Q: What does DFT (r2SCAN) give for Ga1 In2 N3 Ni9 in P$\bar{3}$m1?
A: The reflectance at 589 nm is 35.22 %, the refractive index at 589 nm is 3.146, the extinction coefficient at 589 nm is 1.495, the refractive index at 193 nm is 1.251 and the extinction coefficient at 193 nm is 1.726.

Q: What does HSE06+D3(BJ) give for F8 I1 O2 Sb1 in P2$_{1}$/c (external pressure of 6 GPa)?
A: The lowest optical phonon at the zone centre (negative if imaginary) is 62.18 cm⁻¹.

Task: estimate the DFT (r2SCAN) result for Sr3Ga2As4 in C2/c (-0.8% biaxial strain in the (100) plane).
Answer: hole mass (harmonic mean over directions) 0.266 m_e, energy relative to the unstrained cell 1.233 meV/atom and mean in-plane stress, positive in tension -0.852 GPa

Q: What does DFT (PBEsol) give for Na2 P1 Rb1 in R3m (remark: without LO-TO splitting)?
A: The highest zone-center phonon is 230 cm⁻¹.

Q: What does MACE-MPA-0 (machine-learned potential) give for V3Ni4 in I4/mmm?
A: The shear modulus (Hill average) is 36.79 GPa, the Young's modulus (Hill average) is 103.5 GPa, the elastic constant C11 is 206.0 GPa, the elastic constant C12 is 205.0 GPa, the elastic constant C13 is 145.5 GPa and the elastic constant C33 is 274.9 GPa.

Q: What does BEEF-vdW give for Ir1 La4 Pd1 Sn8 in Cm (remark: doubtful: it includes the strain energy of another functional's geometry)?
A: The formation energy is -0.7 eV per atom.

Task: estimate the SevenNet-0 (machine-learned potential) result for Au1 O2 Pt1 in P2/m.
Answer: lowest optical phonon at the zone centre (negative if imaginary) -50.37 cm⁻¹

Task: estimate the vdW-DF-C09 result for Cu1 Ge2 Sr1 Zn1 in I$\bar{4}$m2.
Answer: elastic constant C33 132.8 GPa, elastic constant C44 55.15 GPa, Poisson's ratio (Hill average) 0.224, longitudinal speed of sound in a polycrystal 4.694 km/s, transverse speed of sound in a polycrystal 2.801 km/s and elastic Debye temperature 346.1 K

Task: estimate the DFT (r2SCAN) result for Ni1 O1 in R$\bar{3}$m (+1.5% [1$\bar{1}$00] uniaxial strain).
Answer: largest spin moment on one atom 1.559 μB, energy relative to the unstrained cell 1.424 meV/atom and uniaxial stress, positive in tension 3.648 GPa
Measurements on unstrained Ni1 O1 (NaCl type, rhombohedrally distorted, R-3m) find an ordered moment of 1.8 μB (for Ni).

Task: estimate the PBEsol+D3 result for ordered Cd$_{0.5}$Zn$_{0.5}$Se in P3m1.
Answer: volume 25 Å³ per atom

Task: estimate the hybrid DFT (HSE06) result for As3 Mg2 P1 Sn2 in Pm (remark: doubtful: it includes the strain energy of another functional's geometry).
Answer: energy relative to the C2 order 39.54 meV/atom

Task: estimate the DFT (PBEsol) result for Al2 O6 Pt1 Sr1 in R$\bar{3}$.
Answer: bulk modulus 120 GPa

Q: What does DFT-LDA give for Ag1 As1 Ca1 in P$\bar{6}$m2?
A: The density of states within about 0.2 eV of the Fermi level is 0.152 states/eV per atom.

Q: What does B3LYP give for Ga2 O8 Sb1 Ta1 in Cmmm (external pressure of 6 GPa)?
A: The calculated smallest direct gap is 3.905 eV.

Q: What does DFT (PBEsol) give for ordered W$_{1.5}$Mo$_{1.5}$Ni in P4mm (+1.5% [001]/[110] shear strain)?
A: The calculated band gap is 0.0 eV.

Q: What does GW (G₀W₀@r2SCAN) give for Ge5 Se3 Sn2 Te4 in Cm ((100) plane strained biaxially by +1%) (remark: doubtful: the gap is so narrow that the bands may be crossed or inverted)?
A: The calculated smallest direct gap is 0.104 eV.

Task: estimate the hybrid DFT (HSE06) result for Al4 Mg1 Pt5 in P4/mmm.
Answer: volume 15 Å³ per atom

Task: estimate the DFT (r2SCAN) result for a 2D sheet of Hf1 S2.
Answer: mean in-plane Young's modulus of the sheet 86.50 N/m

Task: estimate the hybrid DFT (HSE06) result for Al1 Cu2 Ga1 S4 in I$\bar{4}$.
Answer: electron effective mass 0.23 electron masses

Q: What does hybrid DFT (HSE06) give for Al1 Fe2 In1 Rh2 Ti2 in P$\bar{4}$m2?
A: The shear modulus (Hill average) is 133.0 GPa, the Young's modulus (Hill average) is 327.7 GPa, the elastic constant C11 is 384.5 GPa, the elastic constant C12 is 96.42 GPa, the elastic constant C13 is 129.1 GPa and the elastic constant C33 is 356.4 GPa.

Q: What does PBEsol+D3(BJ) give for Al1 As3 Ga3 P1 in Pmm2 (+3% [100] uniaxial strain)?
A: The energy relative to the unstrained cell is 6.770 meV/atom and the uniaxial stress, positive in tension is 3.285 GPa.

Task: estimate the DFT (r2SCAN) result for Pb1 S1 Se1 Zn1 in P6$_{3}$mc.
Answer: formation energy -0.6 eV per atom

Q: What does hybrid DFT (HSE06) give for Si1 Sr1 Zn1 in P$\bar{6}$m2?
A: The calculated band gap is 0.0 eV.

Task: estimate the DFT (r2SCAN) result for Au3Cd4 in I4/mmm.
Answer: calculated band gap 0.0 eV

Task: estimate the HSE06+D3(BJ) result for Ge1 Hg3 O4 in P1 ((100) plane strained biaxially by -0.75%).
Answer: calculated band gap 2.7 eV

Task: estimate the DFT (r2SCAN) result for Sb2 U1 in P4/nmm.
Answer: volume 28 Å³ per atom
Experimentally, it has a volume of 26.59 Å³/atom (diffraction).

Task: estimate the DFT (PBEsol) result for ordered Sn$_{0.25}$Si$_{0.75}$Pb$_{2}$ in P3m1.
Answer: density 8.225 g/cm³, mean distance to the nearest neighbour 2.821 Å, lattice constant a 3.855 Å, lattice constant c 29.19 Å and mean distance from the Pb site to its 4 nearest neighbours 3.124 Å

Q: What does hybrid DFT (HSE06) give for Au6 Mg1 Ta1 in P4/mmm (+2.4% biaxial strain in (100), no Poisson relaxation)?
A: The density of states within about 0.2 eV of the Fermi level is 0.428 states/eV per atom, the energy relative to the unstrained cell is 15.72 meV/atom and the mean in-plane stress, positive in tension is 5.487 GPa.

Task: estimate the DFT-LDA result for ordered Ta$_{0.5}$Nb$_{0.5}$C in C2/m (C2/m-ordered).
Answer: density of states within about 0.4 eV of the Fermi level 0.346 states/eV per atom

Q: What does rev-vdW-DF2 give for C6 F6 in P2$_{1}$/c (remark: doubtful: the pseudopotential, basis or grid may have caused an error)?
A: The electron effective mass is 1.12 electron masses.

Q: What does AM05 give for Ni3AgIn4 in P4/mmm (P4/mmm order with 50% unlike pairs)?
A: The volume is 16 Å³ per atom.

Task: estimate the DFT (PBEsol) result for Ni1 Rh2 Sr2 in Immm.
Answer: formation energy -0.1 eV per atom